GGA-PBE gives HfWO$_{5}$ in I4mm (on the lattice of TiWO5) a mean electron mass of 0.43 m_e.

MACE-MPA-0 (machine-learned potential) gives LiNbO3-type magnesium metasilicate (-0.8% uniaxial strain along [1-100]) a volume of 9 Å³/atom. In the lab, unstrained MgSiO3 (Pbca) shows a volume of 10.42 Å³/atom (diffraction).

CHGNet 0.3.0 (machine-learned potential) predicts that InAs (indium arsenide) in Pa$\bar{3}$ has a volume of 27 Å³/atom. In experiments on InAs (F-43m), the volume is 27.79 Å³/atom (diffraction).

HSE06@PBE gives polar orthorhombic zirconia (+2% biaxial strain in the (001) plane) a calculated smallest direct gap of 6.066 eV. In the lab, unstrained ZrO2 (monoclinic, P21/c) shows a smallest direct gap of 5.3 eV (electron energy loss spectroscopy).

GGA-PBEsol predicts that Fe$_{6}$GaSb in P$\bar{6}$m2 (spins alternating (0001) planes) has a net moment of 0.0 μB/atom.

HSE predicts that a freestanding sheet of BiSbSe$_{3}$ has an ionization energy of 6.0 eV.

GFN1-xTB (tight binding) gives InGa$_{3}$O$_{6}$ in R3 (+1.2% uniaxial strain along [0001]) (remark: without LO-TO splitting) a top optical phonon of 522 cm-1.

LDA gives Pb2SnSe2Te in I4/mmm an energy of formation of -0.4 eV/atom.